[r²SCAN] 3R-CaSi2 (R-3m): basal-plane ρλ = 50.48 10⁻¹⁶ Ω m², c-axis resistivity–mean free path product = 48.34 10⁻¹⁶ Ω m²
[LDA] cubic CoSn (Pm-3m), on the lattice of CoGa: calculated energy gap = 0.00 eV; vs observed: unstrained CoSn (P6/mmm): band gap 0 eV (metallic, no gap)
[PBEsol] trigonal InAl₂N₃ (P3m1): volume per atom = 12.1 A^3/atom
[r²SCAN] D022 tantalum trialuminide: compression modulus = 143 GPa
[PET-OMat-S (machine-learned potential)] tetragonal ordered MgS₀.₅Se₀.₅ (P-4m2): mean phonon thermal conductivity κph at a temperature of 300 K = 16.50 W/mK, κL (⊥ c, 300 K) = 17.82 W/mK, κL,c(300 K) = 13.86 W/mK, direction-averaged lattice contribution to the thermal conductivity at 300 K with every element isotopically pure = 17.44 W/mK
[rev-vdW-DF2] orthorhombic VAlB (Cmcm): volume per atom = 10.9 A^3/atom
[GFN1-xTB (tight binding)] cubic boron monoarsenide, +2.25% biaxial strain in the (001) plane, other dimensions held: strain energy per atom = 14.80 meV atom⁻¹, average in-plane stress (tensile positive) = 7.622 GPa
[PBEsol+D3(BJ)] rock-salt SrO (Fm-3m), +1% biaxial strain in the (111) plane, other dimensions held: CBM effective mass = 0.50 m₀; vs observed: unstrained SrO (Fm-3m): electron mass 0.77 m_e (polaron, Hall mobility)